Simulation summary

WPd3 (Pmmn); r2SCAN meta-GGA; main component Vzz of the EFG tensor at W: 5.82 ×10²¹ V/m²; EFG asymmetry parameter η at the W site: 0.67
Th2N2Te (I4/mmm); r2SCAN meta-GGA; dE_g/dP: -22.9 meV/GPa; calculated volumetric deformation potential of the energy gap: 1.85 eV; calculated logarithmic volume derivative of the minimum direct bandgap: 1.85 eV; inverse volume compressibility: 81.0 GPa
Ba2RhBiN (P4/mmm); r2SCAN+rVV10; shortest Rh–N distance: 1.87 Å; shortest Ba–N distance: 3.04 Å; shortest Ba–Bi distance: 3.57 Å
Sc3SiSe2 (Immm); r2SCAN meta-GGA; L*: 68; a* (CIELAB colour): 2; CIELAB yellow-blue coordinate b*: 0.00; CIE 1976 a,b chroma: 2
Ti4Ta2Nb2Mo (P-1); r2SCAN meta-GGA; DOS at EF with SOC: 1.27 per eV per atom
Zr3Mn2Al (P4/mmm); r2SCAN meta-GGA; relative change in magnetic moment per unit volumetric strain, (dM/M)/(dV/V): 0.84; inverse volume compressibility: 91.9 GPa
CuAu5Zn4 (P4/mmm); r2SCAN meta-GGA; ε2 at 0.5 eV excluding the intraband (Drude) term: 66; ε2 at 0.75 eV excluding the intraband (Drude) term: 30; ε2 at 1 eV excluding the intraband (Drude) term: 13; ε2 at 1.25 eV excluding the intraband (Drude) term: 5.8; ε2 at 1.5 eV excluding the intraband (Drude) term: 3.7; ε2 at 2 eV excluding the intraband (Drude) term: 6.1
CoNi3Ge4 (Pm); r2SCAN meta-GGA; Bader volume averaged over Co sites: 11.7 Å³; Bader volume averaged over Ni sites: 11.9 Å³; Bader volume averaged over Ge sites: 14.5 Å³
SrNb3Se6 (P63/mcm); r2SCAN+rVV10; shortest Nb–Se distance: 2.60 Å; shortest Sr–Se distance: 3.04 Å
NbMoZn4 (F-43m); r2SCAN meta-GGA; main component Vzz of the EFG tensor at Nb: 0.00 ×10²¹ V/m²; main component Vzz of the EFG tensor at Mo: 0.00 ×10²¹ V/m²; main component Vzz of the EFG tensor at Zn: 2.83 ×10²¹ V/m²; EFG asymmetry parameter η at the Zn site: 0.00; Zn quadrupolar coupling magnitude: 8.36 MHz; highest nuclear quadrupole resonance frequency of zinc: 2.51 MHz
Ca2BiInO6 (R-3); r2SCAN meta-GGA; main component Vzz of the EFG tensor at Ca: 4.67 ×10²¹ V/m²; EFG asymmetry parameter η at the Ca site: 0.00; Ca quadrupolar coupling magnitude: 4.61 MHz; highest nuclear quadrupole resonance frequency of calcium: 0.987 MHz; main component Vzz of the EFG tensor at Bi: -5.17 ×10²¹ V/m²; EFG asymmetry parameter η at the Bi site: 0.00
Sc2Hf3Co2 (C2/m); r2SCAN meta-GGA; scandium 3d density of states at the Fermi energy per eV per scandium atom: 0.81; hafnium 5d density of states at the Fermi energy per eV per hafnium atom: 0.51; cobalt 3d density of states at the Fermi energy per eV per cobalt atom: 0.25
Pb3(PO4)2 (C2/c); r2SCAN meta-GGA; elastic tensor component C46: -13.7 GPa
TiNbAlC (P63mc); r2SCAN meta-GGA; bulk modulus B: 168 GPa [expt.: TiNbAlC (alloy, P63/mmc): bulk modulus = 183 GPa (synchrotron XRD in diamond anvil cell)]
La2YHfP4 (P2/m); r2SCAN meta-GGA; N(EF): 0.22 per eV per atom
CaMg3Ag2 (P63/mmc); r2SCAN meta-GGA; N(EF): 0.39 per eV per atom
Zn3MnSe4 (I-42m); r2SCAN meta-GGA; zinc 3d occupation number per atom: 10; occupied Zn 3d band center relative to the valence band maximum: -6.55 eV; manganese 3d occupation number per atom: 5.3; occupied Mn 3d band center relative to the valence band maximum: -2.63 eV; selenium 4p occupation number per atom: 5.2; occupied Se 4p band center relative to the valence band maximum: -2.61 eV
TmSeF (Pnma); r2SCAN meta-GGA; formation energy from the elements: -3.2 eV/atom
In5SnBi2 (Pbam); r2SCAN+rVV10; main component Vzz of the EFG tensor at Sn: 4.88 ×10²¹ V/m²; EFG asymmetry parameter η at the Sn site: 0.07; main component Vzz of the EFG tensor at Bi: -11.3 ×10²¹ V/m²; EFG asymmetry parameter η at the Bi site: 0.66; Bi quadrupolar coupling magnitude: 116 MHz; highest nuclear quadrupole resonance frequency of bismuth: 18.6 MHz
PuBr2Cl5 (C2/m); r2SCAN+rVV10; formation energy from the elements: -1.2 eV/atom
CrMnBeAl (F-43m); r2SCAN meta-GGA; μ_Cr: 2.56 μ_B; μ_Mn: -2.76 μ_B; μ_Be: 0.07 μ_B; μ_Al: -0.05 μ_B
C10H8MnN6O4S2 (P-1); r2SCAN+rVV10; largest on-site spin moment (sphere-integrated): 3.94 μ_B
YPtZn2 (Cmcm); r2SCAN meta-GGA; calculated Eg: 0.0 eV
Sr6CoRu2O12 (C2/m); r2SCAN+U; elastic tensor component C44: 64.4 GPa; elastic tensor component C55: 65.4 GPa; elastic tensor component C66: 69.0 GPa; elastic tensor component C15: -0.1 GPa; elastic tensor component C25: -0.5 GPa; elastic tensor component C35: 0.2 GPa